Computed values

[DFT-PBE] tetragonal CaOsO2Se (P4/mmm, tetragonal), lattice fixed to that of CaOsO2S: maximum spin magnetic moment on a single atom = 0.099 μB
[rev-vdW-DF2] monoclinic Mn2P2S3Se3 (Cm, monoclinic), (001)-plane biaxial strain: -1.5%: maximum spin magnetic moment on a single atom = 4.117 μB, total energy per atom referenced to zero strain = 3.857 meV/atom, avg. in-plane stress (+ = tension) = -1.868 GPa; vs experiment: unstrained MnPS1.5Se1.5 (alloy, layered rhombohedral, MnPSe3 type, R-3): ordered moment 4.37 μB (for Mn, 15 K, neutron magnetic PDF)
[DFT-HSE06] monoclinic lithium iron(III) pyrophosphate (P21, monoclinic), FM: maximum spin magnetic moment on a single atom = 4.306 μB; vs experiment: LiFeP2O7 (P21): ordered moment 4.6 μB (for Fe, at 1.5 K)
[DFT-PBE] cubic Mo3Cr2FeB (Fd-3m, cubic): maximum spin magnetic moment on a single atom = 0.980 μB
[DFT-PBEsol] rhombohedral Bi2CoFeO6 (R3, rhombohedral): maximum spin magnetic moment on a single atom = 3.643 μB
[PBE+U] orthorhombic Sr2GdSb2As2 (Fdd2, orthorhombic): maximum spin magnetic moment on a single atom = 6.920 μB
[PBE+U] β-chromium(III) phosphate: maximum spin magnetic moment on a single atom = 2.930 μB; vs experiment: ordered moment 2.55 μB (for Cr, give or take 0.1, at 5 K, by neutron diffraction, on a powder)
[DFT-r2SCAN] Mg2Mn2OF6 (Fd-3m): maximum spin magnetic moment on a single atom = 4.620 μB
[DFT-PBEsol] cubic K3CrF6 (Fm-3m, cubic): maximum spin magnetic moment on a single atom = 2.695 μB
[DFT-PBE] rhombohedral MnMgC2O6 (R-3, rhombohedral): maximum spin magnetic moment on a single atom = 4.526 μB
[DFT-PBE] orthorhombic Cr3PtAsP (Pmc21, orthorhombic): maximum spin magnetic moment on a single atom = 2.480 μB
[PBE+U] rhombohedral Sr2CoB6O12 (R-3, rhombohedral): maximum spin magnetic moment on a single atom = 2.760 μB